Formula & Space group & System & Theory & Remark & Result & experiment \\
\hline
SrZn2Ge2 & I4/mmm & - & DFT-LDA & - & density of states within about 0.2 eV of the Fermi energy 0.237 states/eV per atom & - \\
SnSi4C2Ge3 & R3m & - & vdW-DF & - & density of states within about 0.2 eV of the Fermi energy 0.240 states/eV per atom & - \\
D022 TiAl$_3$ & - & - & r²SCAN & - & density of states within about 0.2 eV of the Fermi energy 0.408 states/eV per atom; avg. Fermi velocity v$_F$ 4.961 10⁵ m/s & - \\
TaWCo$_6$ & P-6m2, No. 187 & uniaxial [0001] strain of -3%, laterally clamped & MS2 & - & density of states within about 0.2 eV of the Fermi energy 0.798 states/eV per atom & - \\
ordered Zr$_{0.5}$Ti$_{0.5}$Ge$_{0.5}$Si$_{1.5}$ & C2, No. 5 & (001) plane strained biaxially by +1% & DFT-LDA & - & density of states within about 0.2 eV of the Fermi energy 0.348 states/eV per atom; strain energy 2.623 meV atom⁻¹; direction-averaged in-plane stress σ$_{ip}$ (positive for tension) 3.087 GPa & - \\
YNbCoAu & Amm2, No. 38 & +0.75% axial strain in the [001] direction & GGA-PBEsol & - & density of states within about 0.2 eV of the Fermi energy 0.517 states/eV per atom; avg. Fermi velocity v$_F$ 3.460 10⁵ m/s; strain energy 0.105 meV atom⁻¹; applied uniaxial stress (σ > 0 for tension) 0.323 GPa & - \\
WCrSi$_4$ & Cmmm, No. 65 & (001) plane strained biaxially by -0.8% & BLYP & - & density of states within about 0.2 eV of the Fermi energy 0.091 states/eV per atom & - \\
MoReS$_4$ & - & atomically thin sheet, biaxial in-plane strain ε = +6% & r²SCAN & - & density of states within about 0.2 eV of the Fermi energy 0.558 states/eV per atom; strain energy 62.65 meV atom⁻¹; mean normal membrane stress (tension positive) 6.100 N/m & - \\
L12 PtFe$_3$ & Pm-3m, No. 221 & - & AM05 & - & density of states within about 0.2 eV of the Fermi energy 1.128 states/eV per atom; avg. Fermi velocity v$_F$ 3.109 10⁵ m/s; spin polarization P close to the Fermi level -60.67 %; maximum atom-resolved spin moment 2.763 μ_B & ordered moment = 2.7 μB (for Fe) \\
LiNbSe$_3$ & R-3c, No. 167 & external pressure of 2 GPa & vdW-DF-cx & - & density of states within about 0.2 eV of the Fermi energy 0.156 states/eV per atom & - \\
KTiPCl & R3m, No. 160 & -4.5% axial strain in the [0001] direction & TPSS & - & density of states within about 0.2 eV of the Fermi energy 0.360 states/eV per atom; avg. Fermi velocity v$_F$ 0.802 10⁵ m/s; spin polarization P close to the Fermi level 97.98 %; maximum atom-resolved spin moment 0.786 μ_B & - \\
Li$_3$Ag$_3$Sn$_2$ & R3m, No. 160 & -1% axial strain in the [1-100] direction & PBE+D3 & - & density of states within about 0.2 eV of the Fermi energy 0.249 states/eV per atom & - \\
B2 ZrRu & - & - & GGA-PBE & - & density of states within about 0.2 eV of the Fermi energy 0.304 states/eV per atom; avg. Fermi velocity v$_F$ 5.992 10⁵ m/s; G$_{Hill}$ 80.06 GPa; modulus of elasticity (Hill average) 209.7 GPa; elastic stiffness c11 332.7 GPa; elastic stiffness c12 108.6 GPa & - \\
CoAuAl3 & P3m1 & +2% uniaxial strain along [0001], other dimensions held & DFT-LDA & - & density of states within about 0.2 eV of the Fermi energy 0.228 states/eV per atom; strain energy 4.940 meV atom⁻¹; applied uniaxial stress (σ > 0 for tension) 5.295 GPa & - \\
Hg3CdS2Te2 & P4/mmm & at 3 GPa & GGA-PBE & - & density of states within about 0.2 eV of the Fermi energy 0.470 states/eV per atom & - \\
hexagonal Ni$_2$In & - & - & GGA-PBE & doubtful & density of states within about 0.2 eV of the Fermi energy 0.671 states/eV per atom & - \\